Computed values

When MgCd2ZnSe4 (space group Pmm2) is calculated with DFT (r2SCAN) (remark: without LO-TO splitting), the highest zone-center phonon frequency is 282 cm⁻¹.
We ran PET-OMat-S (machine-learned potential) on orthorhombic FI$_{3}$Rb$_{2}$V (space group Immm) (on the lattice of K2VI3F) (remark: without LO-TO splitting) and found that its highest zone-center phonon frequency is 350 cm⁻¹.
We ran hybrid DFT (HSE06) on rhombohedral AuSn$_{2}$ (space group R$\bar{3}$m) (remark: doubtful; without LO-TO splitting) and found that its highest zone-center phonon frequency is 103 cm⁻¹.
We ran SevenNet-l3i5 (machine-learned potential) on Tl2NaInF6 (space group I4/m) (remark: without LO-TO splitting) and found that its highest zone-center phonon frequency is 464 cm⁻¹.
When tetragonal O$_{4}$PtZr (space group I4$_{1}$md) (on the lattice of TiPtO4) is calculated with DFT-PBEsol (remark: without LO-TO splitting), the highest zone-center phonon frequency is 885 cm⁻¹.
When orthorhombic B$_{2}$CoNi (space group Amm2) is calculated with DFT (r2SCAN) (remark: without LO-TO splitting), the highest zone-center phonon frequency is 764 cm⁻¹.
When monoclinic S$_{6}$SeTeZn$_{8}$ (space group Pm) is calculated with Stillinger-Weber (force field) (remark: without LO-TO splitting), the highest zone-center phonon frequency is 454 cm⁻¹.
When orthorhombic AlAs$_{3}$Ga$_{3}$N (space group Amm2) is calculated with GFN1-xTB (tight binding) (remark: without LO-TO splitting), the highest zone-center phonon frequency is 398 cm⁻¹.
We ran DFT-PBEsol on TiTa2C3 (space group Immm) (on the lattice of HfTa2C3) (remark: without LO-TO splitting) and found that its highest zone-center phonon frequency is 625 cm⁻¹.
We ran vdW-DF2 on Bi4Te4SeS (space group P2/m) (remark: without LO-TO splitting) and found that its highest zone-center phonon frequency is 157 cm⁻¹.
When L12 Rh$_{3}$Ti (-3% uniaxial strain along [001]) is calculated with DFT-PBEsol (remark: without LO-TO splitting), the highest zone-center phonon frequency is 231 cm⁻¹.
When B11 TiAu (space group P4/nmm) (+1.12% shear strain between [110] and [001]) is calculated with PET-OMat-S (machine-learned potential) (remark: without LO-TO splitting), the highest zone-center phonon frequency is 276 cm⁻¹.
When orthorhombic Cu$_{2}$La$_{2}$Zn (space group Immm) is calculated with DFT-PBEsol (remark: without LO-TO splitting), the highest zone-center phonon frequency is 202 cm⁻¹.
When cubic CuMgRuSi (space group F$\bar{4}$3m) is calculated with DFT-PBEsol (remark: without LO-TO splitting), the highest zone-center phonon frequency is 344 cm⁻¹.
When TiTaGaC (space group P-3m1) (on the lattice of HfTaGaC) is calculated with MACE-MPA-0 (machine-learned potential) (remark: without LO-TO splitting), the highest zone-center phonon frequency is 528 cm⁻¹.
We ran DFT (r2SCAN) on tetragonal Al$_{2}$HfMn$_{3}$ (space group P4/mmm) (+5.4% shear strain between [100] and [001]) (remark: without LO-TO splitting) and found that its highest zone-center phonon frequency is 321 cm⁻¹.
When tetragonal Cu$_{2}$GeMgTe$_{4}$ (space group I$\bar{4}$2m) is calculated with DFT (r2SCAN) (remark: without LO-TO splitting), the highest zone-center phonon frequency is 262 cm⁻¹.
We ran hybrid DFT (HSE06) on TaPtGe (space group P21/m) (remark: without LO-TO splitting) and found that its highest zone-center phonon frequency is 253 cm⁻¹.
When tetragonal Cu$_{6}$ScY (space group P4/mmm) is calculated with hybrid DFT (HSE06) (remark: without LO-TO splitting), the highest zone-center phonon frequency is 248 cm⁻¹.
When monoclinic Cl$_{4}$NaOSb (space group C2/m) is calculated with DFT (LDA) (remark: without LO-TO splitting), the highest zone-center phonon frequency is 767 cm⁻¹.
When orthorhombic HfMo$_{3}$NbTa (space group Cmm2) is calculated with PET-MAD-S 1.6 (machine-learned potential) (remark: without LO-TO splitting), the highest zone-center phonon frequency is 187 cm⁻¹.
When tetragonal CdGeRu$_{3}$Si (space group I4/mmm) (on the lattice of Ru3ZnSiGe) is calculated with PET-OMat-S (machine-learned potential) (remark: without LO-TO splitting), the highest zone-center phonon frequency is 350 cm⁻¹.
We ran PET-MAD-S 1.6 (machine-learned potential) on trigonal CGeSn$_{6}$ (space group P3m1) (+2.4% biaxial strain in the (0001) plane, other dimensions held) (remark: without LO-TO splitting) and found that its highest zone-center phonon frequency is 529 cm⁻¹.
When tetragonal BrI$_{3}$N$_{4}$Th$_{4}$ (space group I4mm) is calculated with DFT (r2SCAN) (remark: without LO-TO splitting), the highest zone-center phonon frequency is 665 cm⁻¹.
When L12 MnNi3 (space group Pm-3m) (+1% uniaxial strain along [001]) is calculated with DFT-PBEsol (remark: without LO-TO splitting), the highest zone-center phonon frequency is 300 cm⁻¹.
When VWSe2Te2 (space group P3m1) is calculated with r²SCAN+rVV10 (remark: without LO-TO splitting), the highest zone-center phonon frequency is 335 cm⁻¹.
When zinc-blende BP (space group F-43m) (-3% biaxial strain in the (110) plane) is calculated with DFT-PBEsol (remark: without LO-TO splitting), the highest zone-center phonon frequency is 872 cm⁻¹. In experiments on unstrained BP (zinc blende, F-43m), the highest zone-centre phonon is 794 cm⁻¹ (300 K, Raman scattering).
We ran DFT (r2SCAN) on orthorhombic Ba$_{2}$In$_{2}$O$_{5}$ (remark: without LO-TO splitting) and found that its highest zone-center phonon frequency is 643 cm⁻¹.
We ran DFT-PBEsol on monoclinic Mo$_{2}$TaW (space group C2/m) (remark: without LO-TO splitting) and found that its highest zone-center phonon frequency is 254 cm⁻¹.
When orthorhombic AsPRh$_{3}$ (space group I2$_{1}$2$_{1}$2$_{1}$) (+2.4% biaxial strain in the (100) plane) is calculated with DFT (r2SCAN) (remark: without LO-TO splitting), the highest zone-center phonon frequency is 375 cm⁻¹.
We ran hybrid DFT (HSE06) on In2AlGaP2Sb2 (space group Cm) (remark: without LO-TO splitting) and found that its highest zone-center phonon frequency is 368 cm⁻¹.
When tetragonal Pd$_{5}$Sn$_{7}$ (space group I4mm) (-4.5% uniaxial strain along [100], other dimensions held) is calculated with DFT (r2SCAN) (remark: without LO-TO splitting), the highest zone-center phonon frequency is 218 cm⁻¹.